{"compound": "CuIr2S4", "space_group": "I41/amd", "system": "neutral C interstitial, 28-atom cell", "method": "DFT-PBE", "density of electronic states g(E) within roughly 0.4 eV on either side of the Fermi level [states/eV per atom]": 0.274}
{"compound": "SnS", "space_group": "Pnma", "system": "(010) surface, 8.1 Å thick film", "method": "rVV10", "conduction band minimum below the vacuum level [eV]": 4.16, "measured": "SnS (Pnma): electron affinity = 3.65 eV (single crystal, 300 K, XPS and IPES)"}
{"compound": "Fe2Mn", "space_group": "P-3m1", "system": "(0001) surface, 11.9 Å thick film", "method": "DFT-PBEsol", "remark": "doubtful", "average nearest-neighbor distance [Å]": 2.278, "distance between the top and bottom atomic planes of the slab [Å]": 10.86, "minimum distance between any two atoms [Å]": 2.135}
{"compound": "ordered Mg0.25Zn0.75S", "space_group": "P3m1", "system": "substitutional arsenic on the sulfur site (As_S) (site 2 of 4), As doping level: 6.25%", "method": "revPBE+D3(BJ)", "remark": "doubtful: the moment doesn't fit the electron count, so bands are partly filled on this k-mesh", "computed widest band gap in the vicinity of the Fermi level [eV]": 1.717, "computed gap between the highest occupied and lowest unoccupied levels [eV]": 0.000, "measured": "Mg0.25Zn0.75S (alloy, P63mc): band gap = 3.95 eV (film, 300 K, optical transmission)"}
{"compound": "AgNO2", "space_group": "Imm2", "method": "r2SCAN+D3(BJ)", "a-axis length [Å]": 3.194, "cell length b [Å]": 6.317, "cell length c [Å]": 5.124, "measured": "a = 3.528, b = 6.172, c = 5.181 Å (diffraction, on the paper's own axes)"}
{"compound": "TiCrN2", "space_group": "P4/mmm", "method": "SevenNet-0 (machine-learned potential)", "incompressibility [GPa]": 319}
{"compound": "TiIrO4", "space_group": "Cmmm", "system": "(100) surface, 6.4 Å film", "method": "vdW-DF-cx", "computed band gap [eV]": 0.00}
{"compound": "Cd2Au3", "space_group": "C2/m", "system": "(001) surface, 14.2 Å thick film", "method": "revPBE", "remark": "doubtful: it includes the strain energy of another functional's geometry", "surface energy [J/m²]": 0.69}
{"compound": "CoFeB2", "space_group": "Pmc21", "system": "(010) surface, 7.8 Å thick film", "method": "DFT-PBEsol", "density of electronic states g(E) within roughly 0.2 eV on either side of the Fermi level [states/eV per atom]": 0.766, "spin polarization near the Fermi level [%]": -38.70, "largest single-site spin moment (m_max) [μB]": 2.064}
{"compound": "WZ GaAs", "system": "(11-20) surface, 12.0 Å thick film", "method": "DFT-PBE", "E_vac − E_VBM [eV]": 5.01, "measured": "GaAs (F-43m): ionisation energy = 5.56 eV"}
{"compound": "Sn3Se2S4", "system": "2D slab", "method": "PBE0@PBE", "computed widest band gap in the vicinity of the Fermi level [eV]": 2.701, "computed gap between the highest occupied and lowest unoccupied levels [eV]": 2.701}
{"compound": "ZnSiN2", "space_group": "R3m", "system": "neutral nitrogen monovacancy (V_N) (next to 1 Si), relative to the pure elements, supercell of 28 atoms", "method": "PBEsol+D3", "remark": "doubtful: it includes the strain energy of another functional's geometry", "energy of formation [eV]": 1.99}
{"compound": "NiAs-type NiBi", "space_group": "P63/mmc", "system": "(10-10) surface, 10.9 Å film", "method": "DFT-PBE", "average nearest-neighbor distance [Å]": 2.639, "distance between the top and bottom atomic planes of the slab [Å]": 9.408, "minimum distance between any two atoms [Å]": 2.550}
{"compound": "wurtzite SiGe", "space_group": "P63mc", "system": "(11-20) surface, 11.9 Å film, hydrogen-capped", "method": "DFT-HSE06", "E_vac − E_VBM [eV]": 4.89}
{"compound": "3C-SiC", "space_group": "F-43m", "system": "P substituting for Si, 1 in 27", "method": "DFT-PBEsol", "remark": "doubtful", "net spin magnetisation per cell [μB]": 0.209, "largest single-site spin moment (m_max) [μB]": 0.002}
{"compound": "hexagonal close-packed Ru", "system": "(0001) surface, 10.7 Å thick film", "method": "RPBE", "WF [eV]": 4.75, "measured": "work function = 5.52 eV (single crystal, (0001) face, photoemission)"}
{"compound": "BeFeCo2", "space_group": "Fm-3m", "method": "WC", "largest single-site spin moment (m_max) [μB]": 2.410}
{"compound": "Al3In3P3Sb2As", "space_group": "P31m", "system": "(10-10) surface, 12.6 Å thick film", "method": "DFT-PBE", "average nearest-neighbor distance [Å]": 2.506, "distance between the top and bottom atomic planes of the slab [Å]": 11.88, "minimum distance between any two atoms [Å]": 2.346}
{"compound": "CdS", "system": "(11-20)-cut slab, approximately 8 Å thick, with Te on the outermost S sites", "method": "DFT (LDA)", "conduction band minimum below the vacuum level [eV]": 4.23}
{"compound": "ordered TiSi0.5Ge0.5", "space_group": "Pmma", "method": "DFT-r2SCAN", "a-axis length [Å]": 6.379, "cell length b [Å]": 3.561, "cell length c [Å]": 6.168}
{"compound": "RuGeS", "space_group": "Pmn21", "method": "DFT-PBE", "E_f [eV atom⁻¹]": -0.42}
{"compound": "Cs2O", "system": "(11-20)-cut slab, with a thickness of about 8 Å", "method": "DFT-PBE", "conduction band minimum below the vacuum level [eV]": 1.43}
{"compound": "PbMnI4", "space_group": "R-3m", "system": "Br substituting for I (next to 3 Mn), 1 in 16", "method": "PBE+D3(BJ)", "a-axis length [Å]": 4.245, "cell length c [Å]": 41.73, "average of the 3 shortest interatomic distances from the doping site [Å]": 2.774, "per-atom volume change ΔV/V0 [%]": -0.961}
{"compound": "SrPtSi", "space_group": "P213", "method": "DFT-PBEsol", "density of electronic states g(E) within roughly 0.4 eV on either side of the Fermi level [states/eV per atom]": 0.261}